Compound  Space group  System  Functional  Computed band gap [eV]  expt.
HfZrS₂Te₂  P3m1  -  DFT-LDA  0.00  -
ordered AlP₀.₅Sb₀.₅  R3m  -  r2SCAN meta-GGA  0.82  -
Ca₄PTe₂Cl  I4/mmm  -  HSE06 hybrid DFT  2.54  -
L10 VPt  -  +1.5% biaxial strain in the (100) plane  HSE12s  0.00  -
AuZn₃  Pm3̄m  -  HSE06 hybrid DFT  0.00  AuZn3 (primitive cubic, Pm-3n): band gap 0 eV (a metal, no gap)
MgAgCl₃  R3̄  -  r²SCAN0  5.65  -
SrIrCoSi₂  I4̄m2  -  DFT (PBEsol)  0.00  -
Bi2Se2IBr  Pm  +2.4% uniaxial strain along [001]  DD-r²SCANH  2.13  -
SiCl₃  R3̄  at 8 GPa  HSE06+D3  5.79  -
GaAl4P5  I-4  +0.5% biaxial strain in the (110) plane  r²SCAN+D3(BJ)  1.87  -
wurtzite InP  P63mc  -3% biaxial strain in the (10-10) plane  optB88-vdW  0.46  InP (P63mc): band gap 1.42 eV (nanostructure, 300 K, photoluminescence)
rutile stannic oxide  -  -2% uniaxial strain along [001]  r²SCAN+rVV10  1.78  unstrained SnO2 (tetragonal, P42/mnm): band gap 3.6 eV
beta-gallia  C2/m  +1.2% biaxial strain in the (100) plane  HSE06 hybrid DFT  4.11  unstrained Ga2O3 (β, C2/m): band gap 4.8 eV (298 K)
NbMoPd  P4/nmm  +2% biaxial strain in the (001) plane  HSE06 hybrid DFT  0.00  -
ordered Sr₀.₅Ca₁.₅Zn  P4mm  -  HSE06 hybrid DFT  0.00  -
SrMg₂Sn₂  I4/mmm  -1.2% uniaxial strain along [110]  DFT (PBEsol)  0.00  -
Ba₂LiMgAu₄Zn₄  C2/m  -  HSE06 hybrid DFT  0.00  -
tetragonal H₄NBr  -  -0.75% uniaxial strain along [100]  HSE06+D3  5.69  -
strontium titanium oxide (SrTiO₃)  R3c  -  optB88-vdW  2.05  SrTiO3 (cubic perovskite, Pm-3m): band gap 3.25 eV
Ba₂La₄SO₇  R3m  +3% biaxial strain in the (0001) plane  PBEsol+D3(BJ)  3.40  -
ordered SnS₀.₂₅Se₀.₇₅  R3̄m  on the lattice of Pb4SSe3  HSE06 hybrid DFT  0.00  unstrained SnS0.25Se0.75 (alloy, Pnma): band gap 0.99 eV (77 K)
TiTaAlC  P3̄m1  -  HSE12s  0.00  -
ordered Mg₀.₈Zn₀.₂O  I4/m  +0.5% biaxial strain in the (100) plane  DD-PBE0  6.20  -
W₂MoGeC₄  P3m1  +0.5% biaxial strain in the (11-20) plane  HSE06 hybrid DFT  0.00  -